Computed values

In experiments on PtS2 (P-3m1), the volume is 18.26 Å³/atom (diffraction). Within r2SCAN+D3(BJ), hexagonal platinum disulfide (space group P63mc) is found to have an average volume per atom of 19.2 Å³/atom.
orthorhombic Bi3Pt4La4Sb (space group Imm2) was studied in GGA-PBEsol, where its lowest zone-center optical phonon frequency (negative if imaginary) equals -65.10 cm⁻¹.
cubic NiAgV6 (space group Pm-3) was studied in HSE12, where its calculated band-gap energy equals 0.00 eV.
As measured, unstrained TiNi (P21/m) has a volume of 13.68 Å³/atom (diffraction). TiNi martensite ([100] axis strained uniaxially by +2%) was studied in HISS, where its average volume per atom equals 13.4 Å³/atom.
cubic GaAg3 (space group Pm-3m) was studied in LDA (VWN), where its electronic density of states near the Fermi level (within about 0.2 eV) equals 0.331 states/eV per atom and its mean Fermi speed equals 10.77 10⁵ m/s.
Within LDA, In2AlN3 (space group P-3m1) is found to have a calculated band-gap energy of 1.17 eV.
Within r2SCAN+rVV10, Na2LaO6I (space group R-3) (+2% biaxial strain in the (11-20) plane, other dimensions held) is found to have a total energy per atom referenced to zero strain of 7.469 meV/atom and an avg. in-plane stress (+ = tension) of 4.162 GPa.
Within r2SCAN+D3(BJ), monoclinic LiC2S2 (space group C2/m) is found to have a lowest zone-center optical phonon frequency (negative if imaginary) of 55.72 cm⁻¹, a relative permittivity ε_r (electronic contribution, averaged over directions) of 5.126 and a directionally averaged long-wavelength refractive index of 2.264.
Within r²SCAN, trigonal Mg2SrN2 (space group P-3m1) (ε_biax = +1% in the (0001) plane) is found to have a total energy per atom referenced to zero strain of 1.883 meV/atom and an avg. in-plane stress (+ = tension) of 2.191 GPa.
monoclinic W3Ge5As (space group C2) was studied in PET-MAD-S 1.6 (machine-learned potential), where its bulk modulus B equals 178 GPa.
Within PBE0, rhombohedral Zn5S2SeTe2 (space group R3m) is found to have a calculated band-gap energy of 1.99 eV.
Within SevenNet-0 (machine-learned potential), hexagonal AlCu2Ti (space group P63/mmc) is found to have a formation energy of -0.28 eV per atom.
orthorhombic TiAg2Se3 (space group Imm2) was studied in HSE, where its calculated minimum vertical band gap equals 1.961 eV.
Measurements on unstrained Ta3Sn (Pm-3n) find a volume of 18.36 Å³/atom (diffraction). Ta3Sn (space group Pm-3n) (-3.6% biaxial strain in the (001) plane) was studied in vdW-DF3-opt1, where its average volume per atom equals 17.5 Å³/atom.
Within r²SCAN, tetragonal CuBiSeO (space group P4/nmm) (ε_biax = -1.5% in the (001) plane) is found to have an average volume per atom of 17.1 Å³/atom.
Within HSE, monoclinic NiCuGe3O8 (space group Cm) is found to have a Γ-point frequency of the computational cell's topmost phonon branch of 762.9 cm⁻¹, a max. atomic spin moment m_s of 1.741 Bohr magnetons and an excess enthalpy over a mechanical mixture of C2/m Ni2Ge3O8 and C2/m Cu2Ge3O8 of 0.890 meV/atom.